{"compound": "W3Mo3Pt2", "space_group": "P-4m2", "system": "+2.4% biaxial strain in the (001) plane", "method": "r2SCAN meta-GGA", "mean atomic volume [Å^3/atom]": 15.8}
{"compound": "TiIr2Ga", "space_group": "#139", "system": "uniaxial strain ε = -1% along [001]", "method": "PET-OMat-S (machine-learned potential)", "mean atomic volume [Å^3/atom]": 14.6}
{"compound": "SrP3", "space_group": "#12", "system": "at p = 1 GPa", "method": "r2SCAN meta-GGA", "mean atomic volume [Å^3/atom]": 21.8}
{"compound": "K2Au2ZrTe4", "space_group": "C222", "system": "C222 order with 100% unlike pairs", "method": "PET-MAD-S 1.6 (machine-learned potential)", "mean atomic volume [Å^3/atom]": 32.7}
{"compound": "LaLu2TaO7", "space_group": "#63", "system": "ε_biax = +1.5% in the (001) plane", "method": "r2SCAN meta-GGA", "mean atomic volume [Å^3/atom]": 13.7}
{"compound": "α-aluminum", "method": "HSE06 hybrid DFT", "mean atomic volume [Å^3/atom]": 16.3, "observed": "volume 16.41 Å³/atom (diffraction)"}
{"compound": "FeCo2Al4", "space_group": "I4/mmm", "method": "r²SCAN-L", "mean atomic volume [Å^3/atom]": 12.9}
{"compound": "Hg3Mg5S7Se", "space_group": "#156", "method": "DFT (PBEsol)", "mean atomic volume [Å^3/atom]": 24.0}